Calculated properties

- tetragonal ordered Hf0.5Zr2.5Rh2Cu in I4mm, no. 107: DFT-PBEsol (remark: without LO-TO splitting) highest zone-center phonon frequency 214 cm-1
- orthorhombic ordered HgS0.75Se0.25 in Pmn21, no. 31: DFT-r2SCAN lowest optical phonon at the zone centre (negative if imaginary) 17.55 cm⁻¹
- tetragonal CuPN2 in I-42d, no. 122: DFT-r2SCAN lattice constant a 4.460 Å, lattice constant c 7.671 Å, density 5.334 g/cm³, mean distance to the nearest neighbour 1.757 Å, shortest distance from N to its first shell of neighbours 1.643 Å, longest distance from N to its first shell of neighbours 1.643 Å; vs measured: a = 4.503, c = 7.616 Å (powder X-ray diffraction)
- orthorhombic Mg2Pd2Sn in Immm, no. 71: optB88-vdW computed band gap 0.00 eV
- tetragonal CaScSe2 in P4/mmm, no. 123: DFT (LDA) (remark: without LO-TO splitting) highest zone-center phonon frequency 280 cm-1
- AgTeF6 in Fm-3m, +1.6% biaxial strain in the (111) plane: DFT-HSE06 density of states within about 0.2 eV of the Fermi level 0.212 states/eV per atom, energy relative to the unstrained cell 0.530 meV/atom, mean in-plane stress, positive in tension 0.239 GPa
- orthorhombic ordered Ta1.5Nb2.5Au in Amm2, no. 38: DFT (LDA) (remark: doubtful: it includes the strain energy of another functional's geometry) energy of mixing from Ta4Au and Nb4Au in the Fmmm structure -3.465 meV/atom
- rhombohedral ordered HgSe0.75Te0.25 in R3m, no. 160, biaxially strained by +2.4% in the (11-20) plane: DFT-r2SCAN lattice constant a 4.498 Å, lattice constant c 44.57 Å, density 7.631 g/cm³, mean distance to the nearest neighbour 2.716 Å, shortest distance from Te to its first shell of neighbours 2.816 Å, longest distance from Te to its first shell of neighbours 2.873 Å
- CaAg3Si2 in Cmmm, on the lattice of CaAg3Ga2: DFT (LDA) density of states within about 0.2 eV of the Fermi level 0.320 states/eV per atom
- tetragonal TaNbCu3Al3 in P4mm, no. 99, biaxially strained by +1.5% in the (001) plane: rev-vdW-DF2 density of states within about 0.2 eV of the Fermi level 0.535 states/eV per atom
- trigonal Sc2GaAl3N6 in P3m1, no. 156: N12 formation energy -1.08 eV/atom
- B4 magnesium selenide, -4.5% (10-10) biaxial strain, out-of-plane dimension fixed: DFT-HSE06 computed smallest direct gap 3.935 eV, energy relative to the unstrained cell 38.72 meV/atom, mean in-plane stress, positive in tension -5.654 GPa; vs measured: unstrained MgSe (zincblende, F-43m): band gap 4.0 eV
- BaCuSn2 in R-3m: MACE-MPA-0 (machine-learned potential) (remark: without LO-TO splitting) highest zone-center phonon frequency 124 cm-1
- monoclinic AlBr2 in C2/m, no. 12: DFT (LDA) (remark: doubtful: it relaxed to a cell whose proportions differ from the given one's by over 8%; without LO-TO splitting) highest zone-center phonon frequency 465 cm-1
- tetragonal ordered RbLiS0.5Se0.5 in P4mm, no. 99, constrained to the K2Li2SSe lattice: CAM-B3LYP computed band gap 6.75 eV
- orthorhombic Rb2TlPO4 in Imm2, no. 44: r²SCAN+D3(BJ)-ATM computed band gap 4.21 eV